Calculated properties

LDA gives intermetallic TiPt<sub>2</sub>Al<sub>5</sub> (space group I4/mmm) a density of states N(E) averaged over approximately E<sub>F</sub> ± 0.2 eV of 0.312 states/eV per atom. PBEsol gives MoWCo4Ni2 (space group Cmmm) (-1.2% biaxial strain in the (010) plane) a density of states N(E) averaged over approximately E<sub>F</sub> ± 0.2 eV of 1.188 states/eV per atom, an energy difference ΔE with respect to the unstrained lattice of 3.965 meV/atom and an avg. in-plane stress (+ = tension) of -4.817 GPa. OFR2 gives L12 Fe3Pt (space group Pm-3m) (+0.5% biaxial strain in the (111) plane) a density of states N(E) averaged over approximately E<sub>F</sub> ± 0.2 eV of 1.044 states/eV per atom, an average Fermi velocity of 3.116 10⁵ m/s, a spin polarisation near the Fermi level of -64.82 %, a maximum local spin moment of 2.774 μ_B, an energy difference ΔE with respect to the unstrained lattice of -0.262 meV/atom and an avg. in-plane stress (+ = tension) of 0.067 GPa. As measured, unstrained Fe3Pt (ordered fcc, Pm-3m) has an ordered moment of 2.7 μB (for Fe). rVV10 gives GaNbCN (space group P-6m2) a density of states N(E) averaged over approximately E<sub>F</sub> ± 0.2 eV of 0.564 states/eV per atom. PBEsol+SOC gives YSi<sub>2</sub> (yttrium silicide) (space group I4<sub>1</sub>/amd) (lattice parameters set to USi<sub>2</sub> values) a density of states N(E) averaged over approximately E<sub>F</sub> ± 0.2 eV of 0.422 states/eV per atom. r2SCAN predicts that GdScSi (gadolinium scandium silicide) (space group I4/mmm) (+1.5% isotropic strain within the (001) plane) has a density of states N(E) averaged over approximately E<sub>F</sub> ± 0.2 eV of 0.437 states/eV per atom, a spin polarisation near the Fermi level of 59.70 % and a maximum local spin moment of 7.019 μ_B. SG4 predicts that intermetallic Nb<sub>2</sub>Ru<sub>5</sub>Ni (space group Pmmm) has a density of states N(E) averaged over approximately E<sub>F</sub> ± 0.2 eV of 0.933 states/eV per atom. WC predicts that intermetallic IrNi<sub>4</sub>CuAl<sub>4</sub> (space group Cm) has a density of states N(E) averaged over approximately E<sub>F</sub> ± 0.2 eV of 0.425 states/eV per atom. HSE06 predicts that intermetallic Sr<sub>2</sub>Pt<sub>3</sub>AuGa<sub>4</sub> (space group P-4m2) (+2% isotropic strain within the (001) plane) has a density of states N(E) averaged over approximately E<sub>F</sub> ± 0.2 eV of 0.357 states/eV per atom. TPSS predicts that HgGaTe2 (space group I4/mcm) has a density of states N(E) averaged over approximately E<sub>F</sub> ± 0.2 eV of 0.501 states/eV per atom. r2SCAN predicts that intermetallic ZrIr<sub>7</sub> (space group Fm-3m) has a density of states N(E) averaged over approximately E<sub>F</sub> ± 0.2 eV of 0.700 states/eV per atom, a polycrystalline shear modulus in the Voigt-Reuss-Hill approximation of 194.1 GPa, a Hill Young's modulus E<sub>H</sub> of 487.1 GPa, an elastic stiffness coefficient c<sub>11</sub> of 531.0 GPa, an elastic stiffness coefficient c<sub>12</sub> of 231.6 GPa and an elastic stiffness coefficient c<sub>44</sub> of 230.9 GPa. rev-vdW-DF2 gives InNbS<sub>3</sub> (indium niobium sulfide) (space group P2<sub>1</sub>/m) (lattice parameters set to AuNbS<sub>3</sub> values) a density of states N(E) averaged over approximately E<sub>F</sub> ± 0.2 eV of 0.311 states/eV per atom. PBEsol gives intermetallic Pd<sub>3</sub>Ga (space group Pm-3m) a density of states N(E) averaged over approximately E<sub>F</sub> ± 0.2 eV of 0.871 states/eV per atom, an average Fermi velocity of 3.348 10⁵ m/s, a polycrystalline shear modulus in the Voigt-Reuss-Hill approximation of 52.85 GPa, a Hill Young's modulus E<sub>H</sub> of 145.1 GPa, an elastic stiffness coefficient c<sub>11</sub> of 226.9 GPa and an elastic stiffness coefficient c<sub>12</sub> of 171.1 GPa. PBEsol predicts that YFeB (yttrium iron boride) (space group P4/nmm) (biaxially strained by +3% in the (001) plane, cell otherwise fixed) has a density of states N(E) averaged over approximately E<sub>F</sub> ± 0.2 eV of 1.044 states/eV per atom and an energy difference ΔE with respect to the unstrained lattice of 12.87 meV/atom. AM05 gives intermetallic YScAu<sub>2</sub>Cd<sub>2</sub> (space group P4/mmm) (-1.5% isotropic strain within the (110) plane) a density of states N(E) averaged over approximately E<sub>F</sub> ± 0.2 eV of 0.474 states/eV per atom. r2SCAN gives Fe5Ir (space group Amm2) a density of states N(E) averaged over approximately E<sub>F</sub> ± 0.2 eV of 1.130 states/eV per atom and a spin polarisation near the Fermi level of -43.34 %. r2SCAN+SOC gives intermetallic VAu<sub>3</sub> (space group Pm-3m) (lattice parameters set to VPt<sub>3</sub> values) a density of states N(E) averaged over approximately E<sub>F</sub> ± 0.2 eV of 0.701 states/eV per atom, a maximum local spin moment of 2.623 μ_B and a max. abs. orbital moment on a single atom of 0.051 μ_B. r2SCAN+rVV10 predicts that NaLi<sub>2</sub>WO<sub>4</sub> (sodium lithium tungsten oxide) (space group I-42m) has a density of states N(E) averaged over approximately E<sub>F</sub> ± 0.2 eV of 0.526 states/eV per atom. PBEsol+SOC gives W<sub>2</sub>TaS<sub>2</sub>Se<sub>2</sub>Te<sub>2</sub> (space group P3m1) a density of states N(E) averaged over approximately E<sub>F</sub> ± 0.2 eV of 0.452 states/eV per atom. r2SCAN predicts that Sc3Pd2GaSn3 (space group P-6) (on the lattice of Sc3Pd2Al3Ga) has a density of states N(E) averaged over approximately E<sub>F</sub> ± 0.2 eV of 0.317 states/eV per atom. PBEsol+U+SOC gives YPdAs2 (space group P4/nmm) a density of states N(E) averaged over approximately E<sub>F</sub> ± 0.2 eV of 0.733 states/eV per atom. PBEsol predicts that intermetallic La<sub>3</sub>Mg<sub>4</sub>Lu (space group P4/mmm) has a density of states N(E) averaged over approximately E<sub>F</sub> ± 0.2 eV of 0.994 states/eV per atom. r2SCAN predicts that BaMgAgGa (space group R3m) (+2.4% uniaxial strain along [0001]) has a density of states N(E) averaged over approximately E<sub>F</sub> ± 0.2 eV of 0.609 states/eV per atom, an average Fermi velocity of 3.777 10⁵ m/s and a uniaxial stress (tension positive) of 1.255 GPa. PBEsol gives Co5Ga4Al (space group P4/mmm) (+1.5% uniaxial strain along [110]) (remark: doubtful: the average over energy may be far from the value at the Fermi level itself, and can even change the other way) a density of states N(E) averaged over approximately E<sub>F</sub> ± 0.2 eV of 0.615 states/eV per atom. WC predicts that intermetallic HfMnAu<sub>6</sub> (space group C2/m) (uniaxial [010] strain of +3.6%) has a density of states N(E) averaged over approximately E<sub>F</sub> ± 0.2 eV of 0.425 states/eV per atom, a spin polarisation near the Fermi level of -11.82 % and a maximum local spin moment of 4.049 μ_B. LDA predicts that TaAu3 (space group I4/mmm) has a density of states N(E) averaged over approximately E<sub>F</sub> ± 0.2 eV of 0.388 states/eV per atom and an average Fermi velocity of 5.326 10⁵ m/s. r2SCAN+SOC predicts that intermetallic Ti<sub>2</sub>Sn (space group P6<sub>3</sub>/mmc) (remark: doubtful: the average over energy may be far from the value at the Fermi level itself, and can even change the other way) has a density of states N(E) averaged over approximately E<sub>F</sub> ± 0.2 eV of 0.473 states/eV per atom. HLE17 gives Ba<sub>2</sub>PrRuO<sub>6</sub> (barium praseodymium ruthenium oxide) (space group P4/mmm) (uniaxial [100] strain of +4.5%) (remark: doubtful) a density of states N(E) averaged over approximately E<sub>F</sub> ± 0.2 eV of 0.337 states/eV per atom and a spin polarisation near the Fermi level of 28.39 %. PBEsol predicts that intermetallic GdNiBi<sub>2</sub> (space group P4/nmm) has a density of states N(E) averaged over approximately E<sub>F</sub> ± 0.2 eV of 0.717 states/eV per atom, a spin polarisation near the Fermi level of -15.57 % and a maximum local spin moment of 6.763 μ_B. PBEsol predicts that intermetallic NbPd<sub>2</sub> (space group Immm) (+2.4% isotropic strain within the (001) plane) has a density of states N(E) averaged over approximately E<sub>F</sub> ± 0.2 eV of 0.641 states/eV per atom, an average Fermi velocity of 5.238 10⁵ m/s, an energy difference ΔE with respect to the unstrained lattice of 20.97 meV/atom and an avg. in-plane stress (+ = tension) of 8.812 GPa. SCAN+rVV10 predicts that intermetallic W<sub>2</sub>CrMn (space group Fm-3m) has a density of states N(E) averaged over approximately E<sub>F</sub> ± 0.2 eV of 0.680 states/eV per atom and an average Fermi velocity of 3.884 10⁵ m/s. SOGGA11 predicts that Co2B (space group I4/mcm) (-0.5% uniaxial strain along [110]) has a density of states N(E) averaged over approximately E<sub>F</sub> ± 0.2 eV of 1.137 states/eV per atom, a spin polarisation near the Fermi level of -51.75 %, a maximum local spin moment of 1.026 μ_B, an energy difference ΔE with respect to the unstrained lattice of 0.149 meV/atom and a uniaxial stress (tension positive) of -1.306 GPa. As measured, unstrained Co2B (I4/mcm) has an ordered moment of 0.764 μB (for Co, saturation magnetization).